* hexagonal TiMoTe₄ (space group P6̄m2), at 6 GPa: optB88-vdW calculated band gap 0.00 eV
* CoPdCuIn (space group F-43m), at 4 GPa: PBEsol net moment 0.38 μB/atom
* L12-ordered NiPt₃: MACE-MPA-0 (machine-learned potential) volume 14.6 Å³/atom
* cubic double perovskite strontium magnesium tungstate, +1.2% biaxial strain in the (001) plane: r2SCAN volume 12.6 Å³/atom
* tetragonal MoCo (space group P4/mmm): r2SCAN density of states within about 0.2 eV of the Fermi level 0.756 states/eV per atom, spin polarisation near the Fermi level -25.16 %, largest spin moment on one atom 2.039 μB
* rhombohedral NiTi₃ (space group R3̄m), on the lattice of NiAl3: PBEsol mean distance to the nearest neighbour 2.572 Å, mean distance from the Ti site to its first shell of neighbours 2.694 Å
* Y4SbO4Cl (space group P2/m): PBE (remark: doubtful: the gap is so narrow that the bands may be crossed or inverted) calculated smallest direct gap 0.356 eV
* orthorhombic Co₃Ir (space group Pmm2): r2SCAN (remark: doubtful: it includes the strain energy of another functional's geometry) energy of formation 0.02 eV/atom
* monoclinic copper(II) pyrovanadate (space group C2/m): vdW-DF (remark: doubtful: it relaxed to a cell whose proportions differ from the given one's by over 8%) volume 14.1 Å³/atom; vs expt.: Cu2V2O7 (Fdd2): volume = 12.67 Å³/atom (diffraction)
* orthorhombic PtAgCuGa (space group Pmmm): SevenNet-l3i5 (machine-learned potential) shear modulus (Hill average) 30.29 GPa, Young's modulus (Hill average) 84.91 GPa, Poisson's ratio (Hill average) 0.402, longitudinal speed of sound in a polycrystal 3.902 km/s, transverse speed of sound in a polycrystal 1.582 km/s, elastic Debye temperature 216.4 K
* monoclinic Si₅GeSb₈ (space group Pm), +2% uniaxial strain along [100]: MACE-MPA-0 (machine-learned potential) energy relative to the unstrained cell 0.733 meV/atom, uniaxial stress, positive in tension 0.361 GPa
* orthorhombic bismuth selenide chloride (space group Pnma), on the lattice of BiSCl: PBE+D3(BJ) mean distance to the nearest neighbour 2.812 Å, mean distance from the Se site to its 3 nearest neighbours 2.781 Å
* tetragonal Th₂AsPTe₂ (space group P4̄m2): SevenNet-0 (machine-learned potential) volume 27.0 Å³/atom
* SnSiC2 (space group P3m1), P3m1 order with 38% unlike pairs: PBEsol energy of formation 0.40 eV/atom
* tetragonal zirconium silicon telluride (space group P4/nmm): LDA volume 20.0 Å³/atom; vs expt.: volume = 21.66 Å³/atom (295 K, diffraction)
* SnSSe (space group P63mc), +1.5% biaxial strain in the (0001) plane, other dimensions held: PBE+D3(BJ) mean distance to the nearest neighbour 2.660 Å, shortest distance from S to its first shell of neighbours 2.634 Å, longest distance from S to its first shell of neighbours 2.634 Å
* rhombohedral ReSTe (space group R3m): rVV10 elastic constant C13 30.69 GPa, elastic constant C33 54.70 GPa, elastic constant C44 6.03 GPa, Poisson's ratio (Hill average) 0.339
* InGaTe2, sheet: PBE mean in-plane Young's modulus of the sheet 45.87 N/m
* hexagonal ScTaNO (space group P6̄m2): MACE-MPA-0 (machine-learned potential) elastic constant C44 129.4 GPa
* orthorhombic Mg₃B₂O₆ (space group Pnnm), -1.5% biaxial strain in the (010) plane: PBEsol lattice constant a 4.435 Å, lattice constant b 5.428 Å, lattice constant c 8.299 Å, density 3.167 g/cm³, mean distance to the nearest neighbour 1.564 Å, shortest distance from Mg to its first shell of neighbours 2.022 Å; vs expt.: Mg3B2O6 (Pnnm): a = 4.497, b = 5.398, c = 8.416 Å (diffraction, on the paper's own axes); unstrained Mg3B2O6 (kotoite, Pnnm): density = 3.1 g/cm³ (measured specific gravity)
* monoclinic CoPt₇Ni₆ (space group C2/m), +0.5% uniaxial strain along [001]: EAM (force field) volume 12.7 Å³/atom
* orthorhombic SiGe (space group Pmma), +3.6% shear strain between [010] and [100]: MACE-MPA-0 (machine-learned potential) lowest optical phonon at the zone centre (negative if imaginary) 106.7 cm⁻¹
* monoclinic Ge₈S₃Se₄Te (space group Pm), +1.5% shear strain between [001] and [010]: LDA mean electron mass 0.23 m_e
* orthorhombic SnHfO₄ (space group Cmmm), on the lattice of SnGeO4: PET-MAD-S 1.6 (machine-learned potential) lowest optical phonon at the zone centre (negative if imaginary) -170.9 cm⁻¹
* orthorhombic barium monosilicide (space group Cmcm), +3% biaxial strain in the (001) plane: PBEsol (remark: doubtful) mean Fermi velocity 3.050 10⁵ m/s
* hexagonal Ti₂GaB (space group P6₃/mmc), on the lattice of Ti2GaC: r2SCAN density of states within about 0.2 eV of the Fermi level 0.573 states/eV per atom
* tetragonal PbGeTi₂O₆ (space group P4/mmm): PBEsol hole mass (harmonic mean over directions) 0.415 m_e
* rhombohedral YSc₄In₂N₇ (space group R3m), -3% biaxial strain in the (11-20) plane: AM05 calculated smallest direct gap 1.235 eV
* BaCd2S3 (space group Cmmm), at 4 GPa: r2SCAN density of states within about 0.2 eV of the Fermi level 0.054 states/eV per atom
* PdCrO2 (space group R-3m): PBEsol (remark: not the ground state) mean Fermi velocity 2.769 10⁵ m/s, largest spin moment on one atom 2.607 μB; vs expt.: ordered moment = 2.2 μB (delafossite, single crystal, for Cr, 2 K, single-crystal neutron diffraction)
* rhombohedral Ag₃PS₃ (space group R3c): r2SCAN volume 21.1 Å³/atom
* monoclinic GeZr₂O₆ (space group C2): HSE06@PBE calculated band gap 6.18 eV